r2SCAN run on orthorhombic NbBaO3F in #36 finished: mean atomic volume = 15.2 Å3/atom
r2SCAN run on tetragonal Fe2Ta in #139 finished: magnetic moment per atom = 1.22 Bohr magnetons per atom
r2SCAN run on cubic V3Sc2K3O12 in #230 finished: ε_∞ = 3.77, min. optical phonon freq. = 77 cm⁻¹, wavenumber of the highest vibrational mode at the Brillouin zone center with TO–LO splitting = 932 cm⁻¹, width of the negative-permittivity region between 770 and 1250 cm⁻¹ = 138 cm⁻¹
r2SCAN run on SrSiP2 in I-42d finished: mean atomic volume = 23.0 Å3/atom
r²SCAN+D4 run on orthorhombic Bi2YO3Cl3 in #59 finished: mean atomic volume = 18.4 Å3/atom
G0W0 with spin-orbit coupling run on triclinic BiAgLi2Se3 in #2 finished: computed band-gap energy = 1.72 eV
HSE06 run on orthorhombic LiBeF3 (lithium trifluoroberyllate) in #69 finished: computed band-gap energy = 9.81 eV
r²SCAN+rVV10 run on orthorhombic Zn2Sr2SbAs3 in #44 finished: magnetic moment per atom = 0.00 Bohr magnetons per atom
r2SCAN run on Ca2SF2 in P-3m1 finished: magnetic moment per atom = 0.00 Bohr magnetons per atom
r²SCAN+rVV10 with independent particles and G0W0's gap, at long wavelengths run on hexagonal AlInO3 in #194 finished: long-wavelength birefringence in the independent-particle approximation = 0.042, long-wavelength refractive index (IPA) = 1.81
r2SCAN run on orthorhombic RhScH3 in #63 finished: electrical resistivity at 300 K = 8.4 μΩ cm
r²SCAN+rVV10 run on 2H-molybdenum disulfide finished: mean atomic volume = 18.1 Å3/atom; vs observed: volume = 17.86 Å³/atom (diffraction)